HSE run on InAlPAs in P3m1 finished: calculated smallest direct gap = 1.409 eV
GW (G₀W₀@PBEsol) run on trigonal Al1 Ga2 N3 in P3m1 finished: calculated smallest direct gap = 3.840 eV [experimental value: Al1 Ga2 N3 (alloy, P63mc): band gap 4.09 eV (film, photoluminescence peak)]
HSE06@PBE run on monoclinic Pt1 S4 Sn1 in P2/m, (001) biaxial strain, ε = +2% finished: calculated smallest direct gap = 1.772 eV
GGA-PBEsol run on calcite-type GaBO3 in R-3c, +2% biaxial strain in the (10-10) plane finished: calculated smallest direct gap = 3.795 eV
PBE0@PBE run on Bi3 Sb1 Se2 Te4, 2D sheet finished: calculated smallest direct gap = 2.272 eV
HSE06@PBE run on HfZrO4 in P-4m2 finished: calculated smallest direct gap = 6.391 eV
HSE06@PBE run on cubic LaAlO3, uniaxially strained by -3% along [001] finished: calculated smallest direct gap = 5.034 eV [experimental value: unstrained LaAlO3 (perovskite, R-3c): band gap 5.6 eV]
PBE0@PBE run on HfSiO4 in Cmmm, at 3 GPa finished: calculated smallest direct gap = 4.523 eV
PBE0@PBE run on orthorhombic Al1 Ga5 N6 in Amm2, at 1 GPa finished: calculated smallest direct gap = 3.255 eV
HSEsol run on orthorhombic Al1 In1 P1 Sb1 in Pmm2 finished: calculated smallest direct gap = 0.873 eV
GGA-PBE run on Ge1 Sb4 Sn1 Te8, 2D sheet finished: calculated smallest direct gap = 0.858 eV
GW (G₀W₀@PBEsol) run on Ga2AlAs3 in Imm2 finished: calculated smallest direct gap = 1.683 eV